Simulation summary

ZnGaAlO4 (Imma) by r²SCAN → lattice parameter along the a axis 5.765 Å, lattice parameter b 5.845 Å, lattice constant c 8.232 Å, density 5.414 g/cc, mean nearest-neighbour distance 1.933 Å, minimum distance from O to its nearest neighbors 1.912 Å
AgIn3 (I4/mmm), under biaxial strain of -1% in the (001) plane by DFT-LDA → mean atomic volume 21.7 Å³ per atom
Al4P3As (Pmm2) by r²SCAN (remark: doubtful) → hole effective mass (harmonic mean over directions) 0.349 m_e
Zn5S2Se2Te (R3m) by GGA-PBE → formation energy from the elements -0.65 eV per atom
HfZrRe2Si2 (Amm2), uniaxial strain ∥ [100]: -1.5% by GGA-PBE → maximum first-shell Zr–neighbour separation r_max 2.998 Å, average transverse strain 0.409 %
Ti2GaAl (Cmmm) by GGA-PBEsol → mean atomic volume 15.4 Å³ per atom
Sr2HfFeO6 (Fm-3m) by GGA-PBEsol → magnetic moment 0.20 Bohr magnetons per atom
Fe3Co2Mn (P4/mmm), -3% (001) biaxial strain, out-of-plane dimension fixed by PET-OMat-S (machine-learned potential) → ΔE vs. the undeformed cell 24.26 meV atom⁻¹, mean in-plane stress σ∥ (positive = tensile) -10.77 GPa
ZrMoN2 (Pnnm) by optB88-vdW → density of electronic states g(E) within roughly 0.4 eV on either side of the Fermi level 0.449 states/eV per atom
cubic barium tin oxide (Pm-3m) by GGA-PBE → mean atomic volume 14.7 Å³ per atom; vs experimental value: volume = 13.87 Å³/atom (diffraction)
Ni2AuAg (Pmm2), -2% uniaxial strain along [100] by GGA-PBEsol → maximum first-shell Ag–neighbour separation r_max 2.727 Å, average transverse strain 0.688 %
rhombohedral aluminium carbide by PW91 → electron effective mass m* 0.35 m_e
Cs6Gd4Hg12Tl (Immm) by PBE+U → lattice parameter along the a axis 11.84 Å, lattice parameter b 11.86 Å, lattice constant c 11.87 Å
NaAs (P4/mmm), in the NaSb lattice by GGA-PBEsol → mean nearest-neighbour distance 3.237 Å, average distance from the As site to its 12 nearest neighbors 3.292 Å
ScLuF6 (P2/m) by PET-MAD-S 1.6 (machine-learned potential) (remark: without LO-TO splitting) → ω_max(Γ) 521 cm⁻¹
In2AsSb (P-4m2) by optB88-vdW → mean atomic volume 26.9 Å³ per atom